Task: estimate the HSE06 result for GdBrCl (P63mc).
Answer: computed minimum direct energy gap 1.65 eV

Task: estimate the HSE06 result for CuZn2AlTe4 (I-42m).
Answer: computed minimum direct energy gap 2.26 eV

Task: estimate the r²SCAN result for CaAs2Se4 (C2).
Answer: computed minimum direct energy gap 1.54 eV

Task: estimate the r²SCAN result for InScN2 (P2/m).
Answer: computed minimum direct energy gap 0.62 eV

Task: estimate the r²SCAN result for RuNb2O5 (Imm2).
Answer: computed minimum direct energy gap 0.77 eV

Task: estimate the r2SCAN+rVV10 result for Al2BiSe5 (P1).
Answer: computed minimum direct energy gap 0.60 eV

Q: What does HSE06 give for β-TaON (P21/c)?
A: The computed minimum direct energy gap is 3.40 eV, the crystal density is 11.01 g/cc and the E_hull (compound itself excluded from the hull) is -38 meV/atom.
In the lab, it shows a smallest direct gap of 2.67 eV (powder, optical).

Q: What does HSE06 give for CoCuCaF7 (C2/c)?
A: The computed minimum direct energy gap is 3.00 eV, the crystal density is 3.61 g/cc and the E_hull (compound itself excluded from the hull) is 65 meV/atom.

Task: estimate the r2SCAN+U result for Mn6W2O9 (P-31m).
Answer: computed minimum direct energy gap 2.14 eV

Task: estimate the r²SCAN result for TiHfAg2O5 (I4/mmm).
Answer: computed minimum direct energy gap 0.51 eV

Task: estimate the HSE06 result for Mn3CdS4 (P-43m).
Answer: computed minimum direct energy gap 3.18 eV

Task: estimate the B3LYP result for dysprosium titanate (C2/m) (remark: 4f levels left out).
Answer: computed minimum direct energy gap 5.95 eV

Q: What does r2SCAN+U give for nickel metavanadate (P21/c)?
A: The computed minimum direct energy gap is 2.15 eV.

Task: estimate the r2SCAN+U result for Mg3GeO5 (R-3m) (spin polarization neglected).
Answer: computed minimum direct energy gap 4.27 eV

Q: What does r²SCAN give for hafnium(IV) nitride (C2/m) (spin polarization neglected)?
A: The computed minimum direct energy gap is 1.33 eV.
Experimentally, Hf3N4 (I-43d) has a band gap of 1.8 eV (at an unstated temperature, by x-ray absorption and emission).

Task: estimate the HSE06 result for Li2HgO2 (R-3m).
Answer: computed minimum direct energy gap 3.79 eV

Task: estimate the r2SCAN+D4 result for TeS4O14 (P21/c).
Answer: computed minimum direct energy gap 4.11 eV

Q: What does r2SCAN+U+rVV10 give for TiCF7 (I4/mmm)?
A: The computed minimum direct energy gap is 1.15 eV.

Q: What does HSE06 give for AlGaO3 (Pna21)?
A: The computed minimum direct energy gap is 5.45 eV.
When AlGaO3 (alloy, R-3c) is measured, the band gap is 6.45 eV (film, XPS energy-loss onset).

Task: estimate the r²SCAN result for KCN (P1).
Answer: computed minimum direct energy gap 3.29 eV

Q: What does HSE06 give for Os2Sr2O7 (Fd-3m)?
A: The computed minimum direct energy gap is 1.00 eV.

Task: estimate the r2SCAN+U result for Cs2NiCoO4 (P-1).
Answer: computed minimum direct energy gap 1.49 eV

Q: What does HSE06 give for NO6Zr2PF6 (I41md)?
A: The computed minimum direct energy gap is 4.14 eV and the computed band gap with SOC is 4.13 eV.

Q: What does r2SCAN+rVV10 give for Au2PbO5 (P-1)?
A: The computed minimum direct energy gap is 0.09 eV.

Task: estimate the HSE06 result for TiCa4As4 (P-43n).
Answer: computed minimum direct energy gap 2.06 eV and computed band gap with SOC 2.03 eV

Q: What does HSE06+D3 give for CoTa2O7 (P-1)?
A: The computed minimum direct energy gap is 1.95 eV and the crystal density is 8.13 g/cc.

Task: estimate the r2SCAN+rVV10 result for GeTeS (P21/c).
Answer: computed minimum direct energy gap 1.15 eV

Q: What does r²SCAN give for Hf3CrN5 (C2/m)?
A: The computed minimum direct energy gap is 1.23 eV.

Q: What does HSE06 give for AlCo3Zn2S8 (P-43m)?
A: The computed minimum direct energy gap is 1.80 eV.

Q: What does r2SCAN+U give for MoMnLiO4F (Cc)?
A: The computed minimum direct energy gap is 2.74 eV and the computed band gap with SOC is 2.71 eV.

Task: estimate the HSE06 result for TcAs4 (Cc).
Answer: computed minimum direct energy gap 1.43 eV, computed band gap with SOC 0.95 eV, crystal density 6.92 g/cc and E_hull (compound itself excluded from the hull) -14 meV/atom

Task: estimate the r2SCAN+U result for Fe2MnBaK2O6 (I-42d).
Answer: computed minimum direct energy gap 2.29 eV